GGA-PBEsol run on Na3As-type Li3P (remark: without LO-TO splitting) finished: highest Γ-point phonon frequency = 492 cm-1
PET-OMat-S (machine-learned potential) run on CuZrWO6 [P42nm] (remark: without LO-TO splitting) finished: highest Γ-point phonon frequency = 798 cm-1
PET-OMAD-S (machine-learned potential) run on L12 Ni3Ge [Pm-3m], at 8 gigapascals (remark: without LO-TO splitting) finished: highest Γ-point phonon frequency = 314 cm-1
MACE-MPA-0 (machine-learned potential) run on Y2ScAlO6 [P4/mmm] (remark: without LO-TO splitting) finished: highest Γ-point phonon frequency = 807 cm-1
WC run on tetragonal HfO2, biaxially strained by -1% in the (110) plane (remark: without LO-TO splitting) finished: highest Γ-point phonon frequency = 677 cm-1; vs lab value: unstrained HfO2 (monoclinic, P21/c): highest zone-centre phonon 774 cm⁻¹ (highest Raman-active mode, Raman spectroscopy)
rVV10 run on gamma-GaSe (remark: without LO-TO splitting) finished: highest Γ-point phonon frequency = 287 cm-1; vs lab value: highest zone-centre phonon 307.4 cm⁻¹ (γ, single crystal, 298 K, A1 mode, Raman scattering)
PET-OMat-S (machine-learned potential) run on TaRuC2 [P4/mmm] (remark: without LO-TO splitting) finished: highest Γ-point phonon frequency = 566 cm-1
PET-OMat-S (machine-learned potential) run on MnPtCo2Ni4 [Pmm2] (remark: without LO-TO splitting) finished: highest Γ-point phonon frequency = 267 cm-1
MS2 run on zincblende CdS (remark: without LO-TO splitting) finished: highest Γ-point phonon frequency = 230 cm-1; vs lab value: CdS (F-43m): highest zone-centre phonon 246 cm⁻¹ (film, 4.1 nm, 100 K, in situ resonant Raman)
PBEsol+D3(BJ) run on Bi2Te2S [R-3m] (remark: without LO-TO splitting) finished: highest Γ-point phonon frequency = 199 cm-1
Stillinger-Weber (force field) run on WSSe, sheet (remark: without LO-TO splitting) finished: highest Γ-point phonon frequency = 483 cm-1
GGA-PBE run on HfSSe, sheet, +0.8% biaxial strain in its plane (remark: without LO-TO splitting) finished: highest Γ-point phonon frequency = 300 cm-1
SevenNet-0 (machine-learned potential) run on Y2TiAlO6 [Fm-3m] (remark: without LO-TO splitting) finished: highest Γ-point phonon frequency = 810 cm-1
GGA-PBEsol run on HfSnO4 [Cmmm], -1.5% biaxial strain in the (001) plane (remark: without LO-TO splitting) finished: highest Γ-point phonon frequency = 788 cm-1
GGA-PBE run on cubic perovskite RbZnF3, biaxially strained by +1% in the (111) plane (remark: without LO-TO splitting) finished: highest Γ-point phonon frequency = 321 cm-1
GGA-PBE run on wurtzite MgO (remark: without LO-TO splitting) finished: highest Γ-point phonon frequency = 522 cm-1; vs lab value: MgO (rocksalt, Fm-3m): highest zone-centre phonon 401 cm⁻¹ (powder, IR absorption)
LDA run on NiGaAs [F-43m] (remark: without LO-TO splitting) finished: highest Γ-point phonon frequency = 205 cm-1
LDA run on TaAs [I41md], biaxially strained by -0.75% in the (001) plane (remark: without LO-TO splitting) finished: highest Γ-point phonon frequency = 268 cm-1; vs lab value: unstrained TaAs (non-centrosymmetric body-centred tetragonal, I41md): highest zone-centre phonon 260.9 cm⁻¹ (single crystal, 300 K, polarized Raman scattering)
PET-MAD-S 1.6 (machine-learned potential) run on ZnSiN2 [R3m], -2.4% biaxial strain in the (0001) plane (remark: without LO-TO splitting) finished: highest Γ-point phonon frequency = 1044 cm-1
LDA run on Ga2TeSe [P-6m2], biaxially strained by -1.2% in the (0001) plane (remark: without LO-TO splitting) finished: highest Γ-point phonon frequency = 303 cm-1
PBE+D3(BJ) run on CdHfBr6 [R3] (remark: without LO-TO splitting) finished: highest Γ-point phonon frequency = 196 cm-1
GGA-PBEsol run on ZnGaPS [R3m], biaxially strained by -1% in the (0001) plane (remark: without LO-TO splitting) finished: highest Γ-point phonon frequency = 380 cm-1
PBE+D3(BJ) run on InGaSe2 [P-3m1], biaxially strained by +1.2% in the (0001) plane (remark: without LO-TO splitting) finished: highest Γ-point phonon frequency = 259 cm-1
GGA-PBE run on Be2RuPt [P4/mmm] (remark: doubtful; without LO-TO splitting) finished: highest Γ-point phonon frequency = 839 cm-1